First-principles data

When CuTiF6 (P4/mmm) is calculated with HSE06, the net magnetic moment μ is 0.00 μB per atom.

We ran r2SCAN on orthorhombic LaIr₃Si₂ (Imma, No. 74) and found that its volume per atom is 16.6 A^3/atom.

When monoclinic RbAg₃Te₂ (C2/m, No. 12) is calculated with a Pourbaix diagram (r²SCAN+rVV10, with tabulated energies of ions and oxides), the highest atomic fraction in aqueous or gaseous species (excluding O and H atoms) at pH 1 over the potential range −0.7 to 0.7 V is 100 %, the volume ratio of oxygen-containing solid products to the parent phase at its least stable potential between −0.7 and 0.7 V at pH 1 is 0.0 and the max. ΔG_pbx (pH 1, −0.7 to 0.7 V) is 0.59 eV per atom.

When rhombohedral TlSbF₆ (R3̄m, No. 166) is calculated with HSE06, the net magnetic moment μ is 0.00 μB per atom.

We ran r2SCAN on orthorhombic LuWB₄ (Cmmm, No. 65) and found that its calculated Eg is 0.00 eV.

When trigonal ordered SbSe₀.₅S₀.₅ (P3m1, No. 156) is calculated with r²SCAN+rVV10, the ρ is 5.47 g/cc, the E_coh is 3.05 eV per atom and the DOS at the Fermi level is 0.02 per eV per atom.

We ran r2SCAN on orthorhombic CuMnRhO₄ (Imma, No. 74) and found that its ρ is 6.46 g/cc, its formation energy with respect to competing phases is -9 meV atom⁻¹ and its E_coh is 4.75 eV per atom.

We ran r2SCAN on Chevrel LiMo₆Se₈ and found that its volume per atom is 20.9 A^3/atom.

We ran r²SCAN+U on tetragonal Ac₂NiMnO₆ (I4/m, No. 87) and found that its calculated Eg (direct) is 2.32 eV.

We ran r2SCAN on rhombohedral YbScS₂ (R3̄m, No. 166) and found that its E_form is -2.29 eV per atom.

When tetragonal LiFeAs (P4/nmm, No. 129) is calculated with PBE, the net magnetic moment μ is 0.00 μB per atom.

We ran r2SCAN on rhombohedral CsTaO₃ (R3m, No. 160) and found that its high-frequency dielectric constant ε∞ (r2SCAN) is 4.45.